DFT results

α-cristobalite germanium oxide [#92], +1% uniaxial strain along [110] / PBEsol / lattice parameter along the a axis 4.998 Å / c-axis length 7.172 Å / volumetric mass density 3.880 g/cm³ / mean NN distance 1.753 Å / shortest Ge–neighbor distance in the first coordination shell 1.753 Å / longest center-to-vertex distance in the Ge coordination polyhedron 1.756 Å; vs lab value: unstrained GeO2 (α, tetragonal, P42/mnm): density 6.239 g/cm³ (293 K); unstrained GeO2 (α-cristobalite type, P41212): a = 4.99, c = 7.06 Å
monoclinic ordered Ge0.5Si4.5C [#6], +2% uniaxial strain along [100] / PBEsol / longest center-to-vertex distance in the C coordination polyhedron 2.049 Å / strain averaged over the two transverse directions -0.622 %
L21 FeCo2In, -1% uniaxial strain along [111] / PBEsol / average band velocity magnitude at EF 5.665 10⁵ m/s / max. atomic spin moment ms 2.789 Bohr magnetons / E_strained − E_unstrained 1.085 meV per atom / σ (uniaxial, tension positive) -2.687 GPa
elemental silicon-III / SCC-DFTB (tight binding) / VRH shear modulus G 59.26 GPa / Young's modulus E in the Hill approximation 148.6 GPa / total energy with respect to the diamond structure 202.6 meV per atom / Hill-averaged Poisson ratio 0.254 / HV (empirical estimate) 8.948 GPa / longitudinal wave velocity of the polycrystalline aggregate 8.446 km s⁻¹; vs lab value: Si (Fd-3m): shear modulus 64.1 GPa, longitudinal speed of sound 9 km/s (293 K); Si (cubic, Fd-3m): Knoop hardness 1150 kgf/mm² (298 K); Si (diamond, Fd-3m): Poisson's ratio 0.27 (single crystal, 300 K); Si (phase not stated): Young's modulus 160 GPa (membrane material)
NaCl-type indium(III) antimonide / r2SCAN (remark: without LO-TO splitting) / highest Γ-point phonon frequency 101 cm-1; vs lab value: InSb (zinc blende, F-43m): highest zone-centre phonon 180 cm⁻¹ (Raman spectroscopy)
alpha-cristobalite SiO2 [P41212] / PBE (remark: without LO-TO splitting) / highest Γ-point phonon frequency 1167 cm-1; vs lab value: highest zone-centre phonon 1196 cm⁻¹ (powder, infrared spectroscopy)
Ba3In2O5F2 [I4/mmm] / r2SCAN / formation enthalpy -2.79 eV/atom
hexagonal tantalum niobium nitride Ta2NbN3 [#194] / PBE / V/N 11.0 Å³/atom
Mg3P2 [P-3m1] / PBE0@PBE / calculated Eg 2.48 eV; vs lab value: Mg3P2 (Ia-3): band gap 1.6 eV (approximate value)
ReSeTe, sheet / LDA (remark: doubtful) / lowest optical phonon frequency at Γ (imaginary shown as negative) 142.1 cm-1
Au4In5Ga3 [P-43m] / MACE-MPA-0 (machine-learned potential) / lowest optical phonon frequency at Γ (imaginary shown as negative) 35.97 cm-1
D03 Cu3Al [Fm-3m] / LDA / density of states within about 0.2 eV of the Fermi energy 0.258 states/eV per atom / average band velocity magnitude at EF 12.02 10⁵ m/s / VRH shear modulus G 40.13 GPa / Young's modulus E in the Hill approximation 111.3 GPa / elastic tensor component C11 167.6 GPa / elastic tensor component C12 162.6 GPa; vs lab value: Cu3Al (bcc, Im-3m): Young's modulus 81.4 GPa (polycrystal, 873 K)
trigonal lead zinc selenide Pb2ZnSe3 [#156] / WC / harmonic mean of the directional hole effective masses 0.528 mₑ
VTaNbC3 [C2/m], C2/m order with 67% unlike pairs / PBEsol / calculated Eg 0.00 eV
cubic dicalcium iron hexahydride [#225], on the lattice of Ca2OsH6 / PBE / Hill-averaged Poisson ratio 0.164 / longitudinal wave velocity of the polycrystalline aggregate 5.952 km s⁻¹ / polycrystalline shear wave velocity 3.774 km s⁻¹ / Debye temperature from elastic constants 563.0 K
orthorhombic Pt-Pd-Au-In compound PtPdAuIn [#25] / PBE / density of states within about 0.2 eV of the Fermi energy 0.288 states/eV per atom / average band velocity magnitude at EF 8.303 10⁵ m/s
tetragonal Ag-Cu-Al compound AgCuAl4 [#123] / PBE (remark: without LO-TO splitting) / highest Γ-point phonon frequency 317 cm-1
rock-salt carborundum / PBE (remark: doubtful: it includes the strain energy of another functional's geometry) / E − E(P3m1) 739.6 meV per atom
monoclinic zirconium titanium palladium silicide ZrTiPd2Si4 [#6], +2% biaxial strain in the (100) plane / PBEsol / V/N 15.7 Å³/atom
orthorhombic potassium gold phosphide K2AuP [#63] / PBE+D3 / V/N 27.9 Å³/atom; vs lab value: volume 27.90 Å³/atom (diffraction)
ScIn4AlN6 [Cm], +1% uniaxial strain along [100] / PBE / longest center-to-vertex distance in the Al coordination polyhedron 2.002 Å / strain averaged over the two transverse directions -0.309 %
rhombohedral Au-Ag-Sn compound Au3AgSn4 [#146], -0.5% biaxial strain in the (0001) plane / PET-OMAD-S (machine-learned potential) / V/N 21.1 Å³/atom
orthorhombic lead aluminum titanium oxide PbAl2TiO6 [#44], on the lattice of PbAl2HfO6 / PBE / mean NN distance 1.941 Å / average distance from the Ti site to its 5 nearest neighbors 2.005 Å
Ni4AgCuBi2 [Pm] / r2SCAN (remark: doubtful: it includes the strain energy of another functional's geometry) / formation enthalpy 0.25 eV/atom
cubic calcium lanthanum tantalum oxide CaLaTa2O6 [#225] / MACE-MPA-0 (machine-learned potential) / lowest optical phonon frequency at Γ (imaginary shown as negative) -173.2 cm-1
orthorhombic chromium sulfur bromide [#59], +0.8% uniaxial strain along [001] / rev-vdW-DF2 / V/N 22.2 Å³/atom
trigonal sodium lithium hydride NaLi2H3 [#164], +2% uniaxial strain along [11-20] / PBEsol / lattice parameter along the a axis 3.033 Å / c-axis length 7.417 Å / volumetric mass density 1.108 g/cm³ / mean NN distance 2.097 Å / shortest Li–neighbor distance in the first coordination shell 2.060 Å / longest center-to-vertex distance in the Li coordination polyhedron 2.105 Å
cubic silver copper antimonide AgCu2Sb [#216], at 6 GPa / r2SCAN / density of states within about 0.2 eV of the Fermi energy 0.270 states/eV per atom / average band velocity magnitude at EF 6.548 10⁵ m/s
tetragonal CaSnO2S [#123] / MACE-MPA-0 (machine-learned potential) / K0 77 GPa
cubic strontium difluoride [#225] / PBE (remark: doubtful) / harmonic mean of the directional hole effective masses 2.280 mₑ
trigonal Al-Cu compound Al2Cu [#164], +1% biaxial strain in the (0001) plane / PBEsol / strain along the (0001) plane normal -0.514 %
trigonal Al2NP [#156], +1.5% biaxial strain in the (0001) plane, other dimensions held / HSE06+D3(BJ) / calculated Eg 0.28 eV